First-principles data

We ran r2SCAN on MgTe2O5 (Pbcn, no. 60) and found that its a-axis lattice constant is 7.291 Å, its cell parameter along the b axis is 10.697 Å and its length of lattice vector c is 5.988 Å. As measured, MgTe2O5 (Pbcn) has a = 7.239, b = 10.658, c = 5.988 Å (295 K, diffraction, on the paper's own axes).

When FeGa3 (P42/mnm) is calculated with PBE, the a-axis lattice constant is 6.268 Å and the length of lattice vector c is 6.577 Å. Experiment gives it a = 6.263, c = 6.556 Å (tP16).

When BaDy2CuO5 (Pnma) is calculated with RPBE, the a-axis lattice constant is 12.350 Å, the cell parameter along the b axis is 5.752 Å and the length of lattice vector c is 7.347 Å. In the lab, it shows a = 12.206, b = 5.673, c = 7.136 Å (diffraction, on the paper's own axes).

We ran optB88-vdW on tetragonal Cd3P2 and found that its a-axis lattice constant is 8.847 Å and its length of lattice vector c is 12.429 Å. Experimentally, it has a = 8.764 Å (tetragonal).

We ran LAK on Cs3Sb2Br9 (P-3m1, no. 164) and found that its a-axis lattice constant is 7.940 Å and its length of lattice vector c is 9.849 Å. As measured, it has a = 7.902, c = 9.712 Å (layered vacancy-ordered perovskite, 300 K, powder XRD).

When Ag2Sc (I4/mmm, no. 139) is calculated with HSE06, the a-axis lattice constant is 3.545 Å and the length of lattice vector c is 8.983 Å. When it is measured, a = 3.519, c = 8.992 Å (MoSi2 type).

We ran PBE on Tb2Ba3P4S16 (Pbcn, no. 60) and found that its a-axis lattice constant is 19.420 Å, its cell parameter along the b axis is 10.441 Å and its length of lattice vector c is 12.808 Å. Experimentally, it has a = 19.113, b = 10.261, c = 12.616 Å (293 K, diffraction, on the paper's own axes).

When Heusler Pd2HfAl (Fm-3m) is calculated with optB88-vdW, the a-axis lattice constant is 6.417 Å. Measurements on it find a = 6.373 Å (polycrystal, powder X-ray diffraction).